Calculated properties

Ti5Ir in Cmmm / r2SCAN / formation energy -0.4 eV/atom
ZrNbMoP3 in R3 / r2SCAN / formation energy -1.0 eV/atom
AgAl in Amm2, no. 38 / PBEsol / density of states within about 0.2 eV of the Fermi level 0.252 states/eV per atom
HgLaScCd in F-43m, no. 216 / HSE03 (remark: without LO-TO splitting) / highest zone-center phonon frequency 140 cm-1
In2AlPSb2 in Cm, no. 8, P = 4 GPa / PBEsol (remark: without LO-TO splitting) / highest zone-center phonon frequency 441 cm-1
CsCuC2 in P4_2/mmc, no. 131, [110] axis strained uniaxially by +1.5% / r2SCAN+D3(BJ) (remark: without LO-TO splitting) / highest zone-center phonon frequency 1988 cm-1; vs experimental value: unstrained CsCuC2 (P42/mmc): highest zone-centre phonon 1945 cm⁻¹ (powder, Raman)
Sc2O3 in R-3, no. 148, keeping the In2O3 lattice / PBEsol / static dielectric constant 34; vs experimental value: unstrained Sc2O3 (phase not stated): static permittivity 14 (single crystal, 298 K, 50 Hz to 50 kHz)
ZrMoN2 in Pmmn, on the lattice of ZrTiN2 / optB88-vdW / density of states within about 0.2 eV of the Fermi level 0.583 states/eV per atom
Ag2CuAsSe4 in I-4, no. 82 / HSE06 / formation energy -0.2 eV/atom
CaGeO3 in R-3, no. 148 / PBEsol (remark: without LO-TO splitting) / highest zone-center phonon frequency 679 cm-1
BaO in P4_2/mnm, no. 136 / r2SCAN+SOC / theoretical band gap 2.0 eV; vs experimental value: BaO (Fm-3m): band gap 4.2 eV (single crystal)
HfZrS2Te2 in P-3m1 / HSE06 / theoretical band gap 0.0 eV
In3AlAs2Sb2 in Pmm2, no. 25, [010] axis strained uniaxially by +2% / r2SCAN / energy relative to the unstrained cell 2.737 meV/atom / uniaxial stress, positive in tension 1.441 GPa
Sr2OTe in P4/nmm, no. 129 / LDA / volume 26 Å³/atom
Hf2RuRh in P4/mmm, no. 123 / PBEsol (remark: without LO-TO splitting) / highest zone-center phonon frequency 188 cm-1
La4N3 in Pm-3m, no. 221 / HSE06 / density of states within about 0.2 eV of the Fermi level 0.265 states/eV per atom / shear modulus (Hill average) 64.57 GPa / Young's modulus (Hill average) 161.4 GPa / elastic constant C11 199.5 GPa / elastic constant C12 61.34 GPa / elastic constant C44 61.73 GPa